* NbTa3C4 in C2/m, monoclinic, +0.8% uniaxial strain along [010]: PBEsol calculated band gap 0.00 eV
* NbLaBa2O6 in C2/m, monoclinic: HSEsol calculated band gap 4.54 eV
* cubic tricesium antimonide: WC calculated band gap 0.65 eV [measured: band gap 1.6 eV (DO3)]
* CuPb2Tl2O6 in I4/mmm, tetragonal, at 5 GPa: PBE calculated band gap 0.00 eV
* Pt8GeSi7 in Pm, -0.75% biaxial strain in the (010) plane: r2SCAN calculated band gap 0.00 eV
* β-NaFeO2-type zinc germanium dinitride, +1% biaxial strain in the (001) plane, other dimensions held: PBE0@PBE calculated band gap 3.50 eV [measured: unstrained ZnGeN2 (Pna21): band gap 3.2 eV]
* cotunnite-type strontium dihydride in Pnma, orthorhombic: PBE calculated band gap 3.08 eV
* SnSi5Ge5C in Cm, monoclinic: PBEsol (remark: doubtful: the gap is so narrow that the bands may be crossed or inverted) calculated band gap 0.09 eV
* Al2GaAsSb2 in Imm2, orthorhombic, at 1.5 GPa: r2SCAN calculated band gap 0.85 eV
* Hf6O in P-31c, trigonal, +2% biaxial strain in the (0001) plane: r2SCAN calculated band gap 0.00 eV
* HgMgSe2 in P3m1, trigonal, -0.75% uniaxial strain along [1-100]: PBEsol calculated band gap 0.23 eV
* Lu2YTiO6 in R32, rhombohedral: PBEsol (remark: doubtful: the gap is so narrow that the bands may be crossed or inverted) calculated band gap 0.05 eV
* CaPbSb4O12 in P-31m, trigonal: LDA calculated band gap 2.32 eV
* Mo3Ti2NbN6 in P3m1, trigonal, at 7.5 GPa: r2SCAN calculated band gap 0.00 eV
* Hf2ZrSSe5 in P3m1, +1.6% biaxial strain in the (0001) plane: HSE06 calculated band gap 1.05 eV
* NbBaO3 in P63/mmc, hexagonal: PBEsol calculated band gap 0.00 eV
* Mo2SSe2Te in P21/m: HSE06@PBE calculated band gap 1.37 eV
* AlGaSc2O6 in P-6m2, hexagonal: r2SCAN calculated band gap 3.84 eV
* Ga2PSb in P-4m2, tetragonal: r2SCAN calculated band gap 0.49 eV
* InTe (indium(II) telluride) in C2/m, monoclinic: HSE06 (remark: doubtful: the step to a band edge, which was taken from another method's bands, may not hold here) calculated band gap 0.55 eV [measured: InTe (tetragonal TlSe-type, I4/mcm): band gap 0.4 eV (77 K, scanning tunnelling spectroscopy)]
* Ge2SnMgO4 in P4mm, tetragonal, at 3 GPa: rVV10 calculated band gap 1.45 eV
* Ba4PbTi5O15 in P4/mmm, +2.25% biaxial strain in the (001) plane: PBE calculated band gap 1.69 eV
* TaBiCs4Cl12 in R-3m, rhombohedral: PBE0@PBE calculated band gap 3.05 eV
* ZrGe2SiO8 in C2/m, monoclinic: LDA calculated band gap 2.41 eV
* perovskite-type Rh3GdB: r2SCAN calculated band gap 0.00 eV [measured: band gap 0 eV (metallic, no gap)]
* Hf2SrBaO6 in Fm-3m, cubic, +3% biaxial strain in the (001) plane, other dimensions held: HSE06@PBE calculated band gap 5.22 eV
* Ti3C2Ge in P63/mmc, +1.6% biaxial strain in the (0001) plane: PW91 calculated band gap 0.00 eV [measured: unstrained Ti3C2Ge (MAX phase, P63/mmc): band gap 0 eV (a metal, no gap)]
* MoWS4 in P-6m2, hexagonal, +3% biaxial strain in the (0001) plane: LDA calculated band gap 0.39 eV [measured: unstrained MoWS4 (alloy, P63/mmc): band gap 1.4 eV (photoluminescence at ambient conditions)]
* TiZr2HfO8 in I-42m, tetragonal: PBEsol calculated band gap 3.47 eV
* Hg4CdS5 in I-4m2, tetragonal, +4.5% uniaxial strain along [110], other dimensions held: PBE calculated band gap 0.00 eV
* TiFeBiPbO6 in Imm2, orthorhombic, +3% biaxial strain in the (001) plane: r2SCAN calculated band gap 1.58 eV
* In5AlN6 in Cm: revPBE+D3(BJ) calculated band gap 0.25 eV